Computed values

* Si1 V5 in Cmmm, no. 65: HSE06 volume per atom 12.8 Å³ per atom
* Sc2 Zn1 in Cmcm, no. 63: HSE06 lowest q = 0 optical phonon frequency ν_opt (minus sign if imaginary) 54.01 1/cm
* Al2 C4 Ti5 V1 in P3m1, no. 156: HSE12s calculated Eg 0.00 eV
* delta-TaNO: PBEsol heat of formation -1.93 eV/atom
* Ag1 Ca10 Cu1 in I4/mmm, no. 139, +2.4% (110) biaxial strain: PBEsol electronic density of states near the Fermi level (within about 0.4 eV) 1.060 states/eV per atom, elastic strain energy 5.736 meV/atom, avg. in-plane stress (+ = tension) 1.042 GPa
* Co2 Sc3 Zn1 in P4/mmm, no. 123: LDA total magnetic moment per atom 0.00 Bohr magnetons per atom
* Hf2 Mg1 Ti1 in P4/mmm, no. 123: r2SCAN-L heat of formation 0.05 eV/atom
* Ba3Ca in Fm-3m, on the lattice of Ba3Sr: HSE06 electronic density of states near the Fermi level (within about 0.2 eV) 1.556 states/eV per atom
* Nb1 O6 Sb1 Sr1 in Cm, no. 8, constrained to the BaNbSbO6 lattice: r2SCAN average distance from each atom to its closest neighbor 1.980 Å, average nearest-neighbor distance at the 6-coordinate Sr site 2.634 Å
* CoAg7 in I4/mmm: optB86b-vdW (remark: not the ground state) electronic density of states near the Fermi level (within about 0.2 eV) 0.515 states/eV per atom, near-EF spin polarization -45.00 %, maximum site-projected spin moment 1.731 Bohr magnetons
* K2NbBiO6 in Fm-3m: vdW-DF3-opt1 volume per atom 13.6 Å³ per atom
* Ag1 C1 Ir1 Sr2 in P4/mmm, no. 123: HSE06 calculated Eg 0.00 eV
* Ga2 Ge1 O5 in Cmcm, no. 63: r2SCAN lowest q = 0 optical phonon frequency ν_opt (minus sign if imaginary) 89.58 1/cm
* As2 Cs1 Mg4 P1 in P4/mmm, no. 123: optPBE-vdW mh* (harmonic average over directions) 1.073 m_0, Voigt–Reuss–Hill shear modulus 20.47 GPa, Young's modulus (Voigt–Reuss–Hill average) 49.95 GPa, elastic stiffness c11 81.09 GPa, elastic stiffness c12 14.56 GPa
* Bi2 O2 Se1 in I4/mmm, no. 139: PET-OMAD-S (machine-learned potential) Voigt–Reuss–Hill shear modulus 30.35 GPa, Young's modulus (Voigt–Reuss–Hill average) 81.26 GPa, elastic stiffness c11 180.4 GPa, elastic stiffness c12 63.35 GPa, elastic stiffness c13 35.44 GPa, elastic stiffness c33 139.1 GPa; vs experiment: Young's modulus = 59.9 GPa
* Li1 Lu1 Te2 in P-3m1, no. 164: MACE-MPA-0 (machine-learned potential) volume per atom 27.7 Å³ per atom
* Ag1 Cs2 Se4 Ta1 in Fddd, no. 70: HSE06 mh* (harmonic average over directions) 1.362 m_0, highest Γ-point phonon frequency of the simulation cell 285.6 1/cm
* Ag1 Ge1 S4 Sc1 in I-4, no. 82: HSE06 ρ_calc 3.272 g/cc, average distance from each atom to its closest neighbor 2.302 Å, a-axis lattice constant 5.990 Å, unit-cell edge length c 10.01 Å, average nearest-neighbor distance at the 4-coordinate Sc site 2.461 Å
* IrCo3Al4 in P4/mmm: vdW-DF2 electronic density of states near the Fermi level (within about 0.2 eV) 0.539 states/eV per atom
* Mo7 Nb1 in I4/mmm, no. 139: PET-OMat-S (machine-learned potential) (remark: without LO-TO splitting) highest phonon wavenumber at q = 0 (without LO–TO splitting) 249 1/cm
* Al1 Cu1 Ru1 in P4/nmm, no. 129: SevenNet-0 (machine-learned potential) Voigt–Reuss–Hill shear modulus 49.72 GPa, Young's modulus (Voigt–Reuss–Hill average) 136.7 GPa, elastic stiffness c11 223.3 GPa, elastic stiffness c12 146.9 GPa, elastic stiffness c13 168.4 GPa, elastic stiffness c33 223.3 GPa
* Zr3In in Pm-3n: LDA electronic density of states near the Fermi level (within about 0.2 eV) 1.113 states/eV per atom
* Ca1 O6 Pb1 Ti2 in Amm2, no. 38: PBEsol bulk modulus B0 81 GPa
* AlB2-type NbB2 in P6/mmm, +1.2% shear strain between [11-20] and [0001]: r2SCAN+D3(BJ)+SOC electronic density of states near the Fermi level (within about 0.2 eV) 0.324 states/eV per atom, average vF 8.652 10⁵ m/s, elastic strain energy 1.022 meV/atom, shearing stress (τ) 2.939 GPa
* S1 Se2 Te1 Zn4 in Cm, no. 8: PET-MAD-S 1.6 (machine-learned potential) volume per atom 23.4 Å³ per atom
* Ga1 Nb1 O4 in F-43m, no. 216, +0.75% axial strain in the [110] direction: N12 elastic strain energy 0.180 meV/atom, longitudinal stress in uniaxial tension (+) or compression (−) 0.366 GPa
* Cu3 Sn1 in P6_3/mmc, no. 194, +1% (0001) biaxial strain: LDA volume per atom 13.6 Å³ per atom; vs experiment: unstrained Cu3 Sn1 (Cmcm): volume = 14.27 Å³/atom (293 K, diffraction)
* CrAl2 in P6/mmm: MACE-MPA-0 (machine-learned potential) lowest q = 0 optical phonon frequency ν_opt (minus sign if imaginary) -93.62 1/cm
* Pb1 Rh1 Ta1 in F-43m, no. 216, constrained to the TaRhSn lattice: PBEsol0 calculated Eg 2.37 eV
* Cd4 Pb2 S1 Se5 in P3m1, no. 156: PET-OMat-S (machine-learned potential) heat of formation -0.54 eV/atom
* hexagonal close-packed Rh: LDA bulk modulus B0 317 GPa; vs experiment: Rh (Fm-3m): bulk modulus = 270.4 GPa (298 K, isothermal)
* Rb2PdHg2Cl8 in C2/m, +0.75% shear strain between [010] and [001]: PBEsol (remark: without LO-TO splitting) highest phonon wavenumber at q = 0 (without LO–TO splitting) 341 1/cm